Simulation summary

At the evGW0@r2SCAN level, intermetallic RuAl2 [Fddd] ([010] axis strained uniaxially by +1.5%) shows a calculated smallest direct gap of 1.534 eV.

According to DFT-LDA, the rubidium niobium sulfide RbNbS3 [Cmc2_1] (remark: doubtful: the gap is so narrow that the bands may be crossed or inverted) has a calculated smallest direct gap of 0.075 eV.

At the mBJ level, Ge3Se4O2 [P1] (biaxially strained by +2.4% in the (010) plane) shows a calculated smallest direct gap of 2.126 eV.

According to r2SCAN-L, Rb2HfCl6 [P-3m1] (on the lattice of Rb2TiCl6) has a calculated smallest direct gap of 4.245 eV.

At the DD-r2SCANH level, vacancy-ordered double perovskite cesium tellurium chloride [Fm-3m] shows a calculated smallest direct gap of 4.935 eV.

According to PBE0, barium triselenide [P-42_1m] has a calculated smallest direct gap of 2.600 eV. Experimentally, it has a smallest direct gap of 1.7 eV (powder, optical absorption edge).

According to DD-r2SCANH, Ag2Ga2SSe3 [C2] (biaxially strained by +0.8% in the (001) plane) has a calculated smallest direct gap of 1.767 eV.

At the HISS level, ZnAl4Sb4S [R3m] (+1.12% [0001]/[1-100] shear strain) shows a calculated smallest direct gap of 1.373 eV, an energy relative to the unstrained cell of 0.319 meV/atom and a shear stress of 0.332 GPa.